First-principles data

compound; space group; method; remark; V/N [Å³ per atom]; experiment
HgZn3S4; R3m; Stillinger-Weber (force field); -; 21.1; -
MnFePtGa; F-43m; r²SCAN; doubtful; 13.7; -
TiNbPtAl5; Pmm2; AM05; -; 15.4; -
strontium digermanide (SrGe₂); I4₁/amd; SevenNet-0 (machine-learned potential); -; 26.5; SrGe2 (P-3m1): volume = 25.11 Å³/atom (diffraction)
rhombohedral nickel carbide; -; MS-B86bl; -; 9.6; -
KAlSiO₄; I4̄; PBEsol; -; 15.4; KAlSiO4 (P63): volume = 14.35 Å³/atom (diffraction)
ZrNbSe₄; P2/m; rVV10; -; 24.2; -
SrPbCu4O4; I-4m2; PBEsol; -; 14.5; -